Calculated properties

Within r2SCAN, the (010) surface of mohite (SnCu2S3) (11.4 Å thick film) is found to have an ionization potential of 5.07 eV. When SnCu2S3 (Cc) is measured, the ionisation energy is 5.18 eV (powder, photoemission yield spectroscopy).
Within HSE06@PBE, the (11-20) surface of trigonal ordered ZnS0.5Se0.5 in P3m1 (5.8 Å thick film) is found to have an ionization potential of 6.77 eV.
A 2D form of monoclinic SnZrHfSe6 in Cm (1 monolayer) was studied in PBE+D3(BJ), where its ionization potential equals 5.72 eV.
A 2D form of Zr2HfS6 was studied in PW91, where its ionization potential equals 6.38 eV.
The (11-20) surface of CuPt-ordered In0.5Ga0.5P in R3m (6.0 Å thick film) was studied in PBE, where its ionization potential equals 5.30 eV.
A 2D form of monoclinic ordered In0.75Ga0.25Se in Pm (2-layer) was studied in HSE03 (remark: doubtful), where its ionization potential equals 5.99 eV.
Within HSE06@PBE, the (110) surface of thortveitite-type Mg2As2O7 in C2/m (10.2 Å thick film) is found to have an ionization potential of 9.07 eV.
The (11-20) surface of rhombohedral YRbS2 in R-3m (4.1 Å thick film) was studied in r2SCAN, where its ionization potential equals 5.43 eV.
A 2D form of monoclinic MoSn2Ti2Se10 in C2 (2-layer) was studied in r2SCAN+rVV10 (remark: doubtful: the cells may differ in a second way, such as a distortion that only some of them made, so their differences needn't come from the stated change), where its ionization potential equals 5.70 eV.
Within PBE, the (001) surface of monoclinic MnBa2O3 in C2/c (12.7 Å thick film) (remark: not the ground state) is found to have an ionization potential of 2.19 eV.
Within HSE06@PBE, the (111) surface of vacancy-ordered double perovskite SnCs2Br6 (6.2 Å thick film) is found to have an ionization potential of 7.11 eV.
A slab model of the (010) surface of AlGaInAs3 (thickness ≈ 10 Å, indexed as {100} in the underlying tetragonal cell, P substituted for the outermost As) was studied in r2SCAN, where its ionization potential equals 5.36 eV.
Within PBE+D3(BJ), the (11-20) surface of trigonal CuLuNI in P3m1 (3.7 Å thick film) is found to have an ionization potential of 4.05 eV.
Within PW91, the (11-20) surface of rhombohedral Hg2PBr in R3m (8.7 Å thick film) is found to have an ionization potential of 5.51 eV.
The (010) surface of monoclinic TiSiN2O in Cc (11.6 Å thick film) was studied in HSEsol, where its ionization potential equals 6.07 eV.
Within LDA, the (11-20) surface of trigonal Pb2K2PSb in P3m1 (4.4 Å thick film) is found to have an ionization potential of 3.82 eV.
The (11-20) surface of rhombohedral GeSiCSn in R3m (3.7 Å thick film) was studied in PBEsol, where its ionization potential equals 4.95 eV.
Within HSE06@PBE, the (101) surface of TlGaTe2 in I4/mcm (10.5 Å film) is found to have an ionization potential of 4.91 eV.
The (100) surface of In3AsSb2 in I-4m2 (9.0 Å film) was studied in WC, where its ionization potential equals 4.50 eV.
A 2D form of monoclinic Pt2SnSSe5 in Cm (2-layer) was studied in PBE+D3(BJ) (remark: doubtful), where its ionization potential equals 5.51 eV.
The (110) surface of chalcopyrite-type NaPN2 (7.0 Å thick film) was studied in LDA, where its ionization potential equals 5.49 eV.
The (100) surface of GaAlAs2 in Pmn21 (10.1 Å film) was studied in HSE06@PBE, where its ionization potential equals 5.53 eV.
Within PBE+D3, a 2D form of trigonal GaInSSe in P3m1 (4-layer) (remark: doubtful) is found to have an ionization potential of 4.98 eV.
The (11-20) surface of Li2HfF6 in P-31m (7.5 Å film) was studied in HSE06@PBE, where its ionization potential equals 9.43 eV.